Computed values

We ran r²SCAN on LaPtAg [Cmcm] and found that its mass per unit volume is 10.45 g/cm³, its E<sub>compound</sub> − E<sub>competing</sub> phases is 41 meV atom⁻¹, its crystal binding energy relative to isolated atoms is 4.97 eV/atom and its total DOS at the Fermi energy is 0.51 per eV per atom.

We ran r²SCAN on PrAgAl<sub>2</sub> [#166] (remark: 4f moments left out) and found that its magnetization M is 0.00 μB per atom.

We ran r²SCAN on ThIr2Si2 [P4/nmm] and found that its shear modulus μ is 92 GPa and its E is 241 GPa.

When Li<sub>2</sub>SiO<sub>3</sub> [#36] is calculated with G0W0 with the Bethe-Salpeter equation (from r²SCAN), the energy of the lowest-lying direct excitonic state at the G₀W₀+BSE level is 8.12 eV and the computed binding energy of the exciton associated with the optical gap is 1.22 eV.

We ran r²SCAN+D4 on HfSeS [#156] and found that its bulk modulus K is 32 GPa.

We ran r²SCAN, for the best-conducting or the mean polarisation on PtTi<sub>3</sub>N<sub>2</sub> [#194] (remark: above a zero of ε1 at 4.28 eV that is too damped to count) and found that its energy of the first plasmon for the polarisation of highest conductivity or averaged over polarisations is 12.83 eV.

When BaSbF<sub>5</sub> [#57] is calculated with r²SCAN+rVV10, the mass per unit volume is 4.96 g/cm³, the E<sub>compound</sub> − E<sub>competing</sub> phases is -67 meV atom⁻¹ and the crystal binding energy relative to isolated atoms is 4.66 eV/atom.

We ran r²SCAN+U on AgFeMo<sub>2</sub>O<sub>8</sub> [#13] (remark: without LO-TO splitting) and found that its highest phonon wavenumber at q = 0 (without LO–TO splitting) is 933 cm⁻¹.

When a (10-11)-oriented surface of NaCd<sub>2</sub> [#191] is calculated with r²SCAN+rVV10, the surface energy σ is 0.54 J m⁻².

We ran r²SCAN on Mn<sub>6</sub>FeCo [#123] and found that its magnetization M is 1.10 μB per atom.

When MnFeAl<sub>2</sub> [#123] is calculated with r²SCAN, the largest site-resolved magnetic moment is 3.16 Bohr magnetons, the μ_0M_s is 0.00 T, the absolute spin polarisation at the Fermi level is 0.00 % and the E(lowest non-FM order) − E(FM) is -84 meV per magnetic atom. Measurements on MnFeAl2 (alloy, Pm-3m) find a saturation moment per atom of 0.44 μB (2 K, SQUID).

We ran r²SCAN+U on melilite-type Ba<sub>2</sub>ZnGe<sub>2</sub>O<sub>7</sub> and found that its magnetization M is 0.00 μB per atom.

We ran r²SCAN on the (001) surface of MnP-type IrSi [Pnma] and found that its surface energy σ is 2.35 J m⁻².

When rock-salt BaTe [Fm-3m] is calculated with HSE06, the largest eigenvalue of the κ<sub>l</sub> tensor at 300 K (HSE06 + BTE) is 7.38 W m-1 K-1.

We ran r²SCAN+rVV10 on Ag2BeSiTe4 [I-4] and found that its magnetization M is 0.00 μB per atom.

When Ba<sub>2</sub>CuUO<sub>6</sub> [#87] is calculated with HSE06, the computed bandgap energy is 3.15 eV.

When Ag<sub>2</sub>InGaSe<sub>4</sub> [#82] is calculated with r²SCAN, the aa component of the lattice thermal conductivity tensor at 300 K (BTE with r2SCAN force constants) is 0.69 W m-1 K-1, the r2SCAN lattice thermal conductivity κ<sub>L</sub> in the b direction at 300 K from the phonon Boltzmann equation is 0.69 W m-1 K-1, the κ<sub>ph</sub> ∥ c (300 K, BTE, r2SCAN) is 0.63 W m-1 K-1, the phonon mean-free-path at a normalised accumulated thermal conductivity of 0.5 at 300 K (Peierls–Boltzmann equation, r²SCAN) is 14.0 nm, the isotope-pure κ<sub>ph</sub> at T = 300 K, averaged over directions (BTE, r2SCAN) is 0.67 W m-1 K-1 and the 4ph scattering rate Γ<sub>4ph</sub> normalised by the total rate for heat-carrying modes at 300 K (BTE with r2SCAN force constants) is 33.5 %.

When YRu2Al10 [Cmcm] is calculated with r²SCAN, the E<sub>f</sub> is -0.56 eV/atom.

We ran HSE06 on NaCo2(SeO4)2(OH)·H2O [Cm] and found that its computed minimum direct energy gap is 3.94 eV.

We ran r²SCAN on Fe3Pt4Ga [P4/mmm] and found that its largest site-resolved magnetic moment is 3.33 Bohr magnetons, its μ_0M_s is 1.12 T, its absolute spin polarisation at the Fermi level is 57 % and its E(lowest non-FM order) − E(FM) is 21 meV per magnetic atom.

We ran the Bethe-Salpeter equation (on r²SCAN's bands) on BiTa3O9 [Pnma] (gap: G0W0) and found that its BSE-calculated electron–hole binding energy of the lowest-lying spin-singlet exciton is 0.372 eV and its splitting between the lowest singlet and the first non-dark singlet is 46 meV.

When In<sub>2</sub>Ga<sub>3</sub>As<sub>3</sub>S<sub>3</sub> [#25] is calculated with HSE06, the magnetization M is 0.00 μB per atom.

We ran optB86b-vdW on In<sub>3</sub>Te<sub>4</sub> [#166] and found that its mean atomic volume is 30.9 Å^3/atom.

When Al<sub>4</sub>C<sub>2</sub>SeS [#156] is calculated with r²SCAN with the gap of HSE06, with independent particles, the thin-film extinction coefficient (k) at λ = 193 nm is 1.90 and the n (film, λ = 193 nm) is 3.30.

We ran HSE06 on LaMoO<sub>4</sub> [#88] and found that its computed bandgap energy is 1.69 eV.

When LaAgTe<sub>2</sub> [#14] is calculated with r²SCAN, the bulk modulus K is 45 GPa.

When C15 HfMo<sub>2</sub> is calculated with r²SCAN, from the Fermi surface, the directionally averaged Drude plasma energy is 5.13 eV.

We ran DD-r²SCANH on pyrochlore Sm<sub>2</sub>Ti<sub>2</sub>O<sub>7</sub> (remark: 4f levels left out) and found that its offset of the lowest direct gap above the band gap computed with DD-r²SCANH is 0.00 eV.

We ran r²SCAN+rVV10 on ZnGa2TeS3 [P2/m] and found that its mean atomic volume is 22.5 Å^3/atom.

When BaAu3Zn2 [P6/mmm] is calculated with r²SCAN, the E<sub>f</sub> is -0.50 eV/atom.

When a (110)-oriented surface of GaSiO<sub>3</sub> [#88] is calculated with r²SCAN, the valence band maximum below the vacuum level is 5.86 eV.

When NiSb2O4 [P42/mbc] is calculated with r²SCAN (remark: without LO-TO splitting), the highest phonon wavenumber at q = 0 (without LO–TO splitting) is 737 cm⁻¹.